First-principles data

Task: estimate the rVV10 result for Pt3S3SeTe2 [P3m1].
Answer: density of states within about 0.4 eV of the Fermi level 0.362 states/eV per atom

Q: What does r²SCAN give for the (001) face of InLiO6Si2 [C2/c] (thickness t = 7.6 Å)?
A: The ionization energy is 6.25 eV.

Q: What does PBEsol give for the (100) surface of Sr2CaZn9 [C2/m] (9.0 Å film)?
A: The surface energy is 0.74 J/m2.

Q: What does PBEsol give for the (100) face of HfMgPt2Sr [I-4m2] (thickness t = 4.3 Å)?
A: The surface energy is 1.19 J/m2.

Q: What does vdW-DF-C09 give for the (100) face of MgPd5Zn2 [I4/mmm] (thickness t = 4.1 Å) (remark: doubtful: it includes the strain energy of another functional's geometry)?
A: The surface energy is 1.89 J/m2.

Q: What does PET-OMAD-S (machine-learned potential) give for Ge2Se5Sn6Te3 [I4/mmm]?
A: The bulk modulus is 47 GPa.

Q: What does HSE03 give for InSbSe [Cm]?
A: The calculated smallest direct gap is 1.762 eV.

Q: What does WC give for the (110) surface of FeNi2 [I4/mmm] (3.5 Å film)?
A: The calculated band gap is 0.00 eV.

Q: What does HISS give for the (311) surface of Li2O [Fm-3m] (5.5 Å film)?
A: The calculated band gap is 4.05 eV.
As measured, bulk Li2O (Fm-3m) has a band gap of 8.0 eV.

Q: What does HSE06 give for the (111) face of NSc6Sn2 [Fm-3m] (thickness t = 10.3 Å) (remark: doubtful: it includes the strain energy of another functional's geometry)?
A: The surface energy is 1.10 J/m2.

Q: What does PET-OMat-S (machine-learned potential) give for the (101) face of CoPtZr4 [P4/mcc] (thickness t = 4.1 Å)?
A: The surface energy is 1.58 J/m2.

Q: What does r²SCAN give for CGe2La2Mn2 [C2/m] (remark: without LO-TO splitting)?
A: The top optical phonon is 769 cm-1.

Q: What does r²SCAN+SOC give for neutral Va_Ta (site 3 of 3) in Nb9Ta7 [Pm-3m] (simulation box of 32 atoms)?
A: The density of states within about 0.4 eV of the Fermi level is 1.170 states/eV per atom.

Task: estimate the r²SCAN+rVV10 result for HfSnTe2 [P4mm].
Answer: volume 26.3 Å³/atom

Task: estimate the PET-OMat-S (machine-learned potential) result for MgNi6Sc5 [Immm].
Answer: volume 15.6 Å³/atom

Q: What does HSE06 give for MoTaTiW [F-43m]?
A: The density of states within about 0.4 eV of the Fermi level is 0.978 states/eV per atom.

Task: estimate the r²SCAN result for Co_Cu (9-fold site) in Cu8Ni4Sr [I4/mmm] (12.5% Co-doped).
Answer: density of states within about 0.4 eV of the Fermi level 0.631 states/eV per atom, spin polarisation near the Fermi level -38.30 %, net spin moment of the cell 3.069 μB and largest spin moment on one atom 2.009 μB

Q: What does HISS give for the (001) surface of VW2Si6 [C222] (6.4 Å film)?
A: The calculated band gap is 0.00 eV.

Q: What does BEEF-vdW give for neutral Co_Ni (site 4 of 7) in CoNi10Pd [Imm2] (simulation box of 36 atoms)?
A: The density of states within about 0.4 eV of the Fermi level is 1.478 states/eV per atom, the spin polarisation near the Fermi level is -72.23 %, the net spin moment of the cell is 25.93 μB and the largest spin moment on one atom is 1.800 μB.

Task: estimate the B1WC result for Lu4S4Te3 [C2/m].
Answer: median energy of the optical transitions 5.466 eV

Q: What does PBEsol give for wolframite-type gallium niobate?
A: The mean electronic relative permittivity is 5.494 and the long-wavelength refractive index (mean over directions) is 2.344.

Q: What does r²SCAN+SOC give for the (0001) face of Ga3MgPt3 [R-3] (thickness t = 11.5 Å)?
A: The work function is 3.80 eV.

Q: What does PBEsol give for the (100) face of InSc2Zr [I4/mmm] (thickness t = 13.1 Å)?
A: The calculated band gap is 0.00 eV.

Task: estimate the r²SCAN result for Sb substituting for Ge in Cr3Ge [Pm-3n] (1 in 8).
Answer: lattice constant a 4.573 Å, mean distance from the doped site to its 12 nearest neighbours 2.626 Å and change in volume per atom 1.777 %

Task: estimate the SCAN result for As3Sc4Se [Pm-3m].
Answer: density of states within about 0.4 eV of the Fermi level 0.250 states/eV per atom

Q: What does vdW-DF-cx give for the (001) face of Au2TiZn2 [Cmcm] (thickness t = 8.6 Å) (remark: doubtful: it includes the strain energy of another functional's geometry)?
A: The surface energy is 1.96 J/m2.

Task: estimate the HSE06 result for the (010) face of Pd5Rh [Cmmm] (thickness t = 5.8 Å).
Answer: density of states within about 0.2 eV of the Fermi level 0.943 states/eV per atom

Task: estimate the HSE12s result for a (101) film of Ti3RuZn2 (about 9 Å thick ({310} on the underlying cubic axes), with Hf for the outermost Ti) (remark: doubtful).
Answer: work function 3.70 eV

Q: What does r²SCAN give for Fe_Pt (site 2 of 2) in Pt4S10Sn [P-1] (1 out of 8) (remark: doubtful: it includes the strain energy of another functional's geometry)?
A: The substitution energy is 0.71 eV.

Q: What does HSE06 give for neutral Va_B (site 1 of 2) in As3B2In2P [Cm] (supercell size: 32 atoms, reference: pure elements) (remark: doubtful: it includes the strain energy of another functional's geometry)?
A: The defect formation energy is -0.93 eV.

Task: estimate the PET-MAD-S 1.6 (machine-learned potential) result for GaIn3Sb4 [Amm2].
Answer: energy of formation -0.14 eV/atom

Task: estimate the HSE06 result for Hg substituting for In in InSeS [P21/c] (1 in 8) (remark: doubtful: it includes the strain energy of another functional's geometry).
Answer: substitution energy 2.26 eV